DFT results

According to BEEF-vdW, L21 Ni2NbGa has an a-axis length of 6.015 angstrom. Measurements on it find a = 5.958 Å (Cu2MnAl type).

According to LDA, Li2In2SiSe6 [Cc] has an a-axis length of 12.452 angstrom, a cell parameter along the b axis of 7.216 angstrom, a cell parameter along the c axis of 12.412 angstrom and a unit-cell angle β of 110.36 degrees. In experiments on it, a = 12.621, b = 7.379, c = 12.58 Å (single crystal, 296 K, single-crystal diffraction, on the paper's own axes).

According to HSEsol, LiCa3OsO6 [R-3c] (remark: in its own antiferromagnetic order) has a total magnetic moment per atom of 0.00 Bohr magnetons per atom.

At the optB86b-vdW level, BaSnS2 [P21/c] shows a mean atomic volume of 28.7 Å3/atom. Experimentally, BaSnS2 (P21/c) has a volume of 28.57 Å³/atom (diffraction).

According to vdW-DF2, NaCl-type CsF has an elastic modulus C33 of 49.3 GPa, an elastic modulus C44 of 7.2 GPa and an elastic modulus C66 of 7.2 GPa. As measured, CsF (Fm-3m) has a C44 of 7.58 GPa (rocksalt).

According to PBE0, spinel MnFe2O4 has a total magnetic moment per atom of 0.71 Bohr magnetons per atom. In the lab, it shows a saturation moment per atom of 0.714 μB (spinel, 0 K).

According to revPBE, rock-salt MnO [Fm-3m] has an a-axis length of 4.475 angstrom. In experiments on MnO (Fm-3m), a = 4.43 Å (cubic).

At the r²SCAN+D3 level, Cs3Cu2I5 [Pnma] shows a mean atomic volume of 41.9 Å3/atom. In the lab, it shows a volume of 42.61 Å³/atom (diffraction).

At the PET-OMAD, Reuss's bound at 300 K, on a structure that the potential relaxed and DFT didn't level, Ta4AlC3 [P63/mmc] shows a bulk modulus B of 223 GPa. In the lab, it shows a bulk modulus of 260 GPa.

At the vdW-DF3-opt2 level, AlH3 [R-3c] shows a formation energy per atom of -0.08 eV atom⁻¹. As measured, it has a formation enthalpy of -2.75 kcal/mol (hexagonal, 298 K).

At the HSEsol level, rhombohedral perovskite CsGeCl3 shows an a-axis length of 7.620 angstrom and a cell parameter along the c axis of 9.294 angstrom.

At the PBE+D3 level, Zn2Te3O8 [C2/c] shows a high-frequency dielectric constant ε∞ of 4.50.

At the revTPSS level, Cr7C3 [Pnma] shows a total magnetic moment per atom of 0.00 Bohr magnetons per atom.

According to vdW-DF3-opt2, cubic perovskite SrTiO3 (remark: the highest polar mode's) has a frequency of the q = 0 transverse optical mode of 533 1/cm.

At the G0W0@PBE level, hexagonal perovskite Ba5Nb4O15 (geometry: r2SCAN) shows a calculated minimum direct energy gap of 4.43 eV. Measurements on it find a smallest direct gap of 3.9 eV (powder, diffuse reflectance).

At the rVV10 level, NaBaP3O9 [P212121] shows an a-axis length of 5.754 angstrom, a cell parameter along the b axis of 11.140 angstrom and a cell parameter along the c axis of 12.334 angstrom. As measured, NaBaP3O9 (P212121) has a = 5.785, b = 11.055, c = 12.278 Å (diffraction, on the paper's own axes).

According to vdW-DF-cx, CoP2 [P21/c] has an a-axis length of 5.504 angstrom, a cell parameter along the b axis of 5.509 angstrom, a cell parameter along the c axis of 5.579 angstrom and a unit-cell angle β of 114.62 degrees. In experiments on CoP2 (P21/c), a = 5.55, b = 5.54, c = 5.61 Å (powder, on the paper's own axes).

According to r2SCAN, hexagonal Pr2O3 has a mean atomic volume of 15.9 Å3/atom. In the lab, Pr2O3 (P321) shows a volume of 15.40 Å³/atom (diffraction).

At the RPBE level, NbMn2 Laves phase shows a spin moment per Nb atom of 0.06 Bohr magnetons and a spin moment per Mn atom of 1.21 Bohr magnetons.

According to HSE06+D3, Pb2MnO4 [P-421c] has a spin moment per Mn atom of 2.57 Bohr magnetons.

At the r²SCAN0 level, SrFe12O19 [P63/mmc] shows a calculated minimum direct energy gap of 4.48 eV. Experimentally, it has a smallest direct gap of 1.7 eV.

At the vdW-DF3-opt2 level, TiNi austenite shows a spin moment per Ti atom of 0.00 Bohr magnetons and a spin moment per Ni atom of 0.00 Bohr magnetons.

At the HSEsol level, B1 SrO shows an a-axis length of 5.103 angstrom. In experiments on it, a = 5.14 Å (rock salt, 298 K).

At the rev-vdW-DF2 level, Li2EuGeS4 [I-42m] shows a spin moment per Eu atom of 6.79 Bohr magnetons.